TiO2 (P3121, No. 152) by WC → atomic volume 19.5 Å³/atom [expt.: TiO2 (P42/mnm): volume = 10.39 Å³/atom (diffraction)]
cubic BaSnO3 (Pm-3m), +1.2% biaxial strain in the (110) plane by PET-OMAD-S (machine-learned potential) → total energy per atom referenced to zero strain 3.659 meV atom⁻¹, mean in-plane stress σ∥ (positive = tensile) 3.407 GPa
ordered In0.5Ga0.5N (P3m1, No. 156), +3% biaxial strain in (11-20), no Poisson relaxation by GFN1-xTB (tight binding) → total energy per atom referenced to zero strain 16.16 meV atom⁻¹, mean in-plane stress σ∥ (positive = tensile) 5.410 GPa
WVS3Se (P3m1, No. 156) by PBE+D3(BJ) → magnetic moment per atom 0.13 Bohr magnetons per atom
NaLiNb2O6 (R32, No. 155) by GGA-PBE (remark: doubtful: it includes the strain energy of another functional's geometry) → formation energy per atom -2.47 eV atom⁻¹
KYNb2O6 (P4/mmm, No. 123) by MACE-MPA-0 (machine-learned potential) → bulk elastic modulus 177 GPa
Sn2SSe (R-3m), at 0.5 GPa by GGA-PBE → wavenumber of the lowest-lying optical phonon at the Brillouin zone centre (negative if imaginary) 23.12 1/cm
MgS2 (R-3m, No. 166), relaxed from R-3m by r²SCAN → calculated Eg 1.36 eV
Al2CS (P3m1, No. 156), (11-20) biaxial strain, ε = -2.4% by PBEsol+D3 (remark: doubtful) → hole eff. mass (directional harmonic avg.) 0.532 m₀
TiTaS2Te2, freestanding sheet, +1% in-plane biaxial strain by LDA → calculated Eg 0.00 eV
dhcp Cu by LDA → wavenumber of the lowest-lying optical phonon at the Brillouin zone centre (negative if imaginary) 88.21 1/cm
NbMo2CN2 (P-6m2, No. 187), (11-20) biaxial strain, ε = -1% by GGA-PBEsol → relative change in the (11-20) interplanar spacing 0.583 %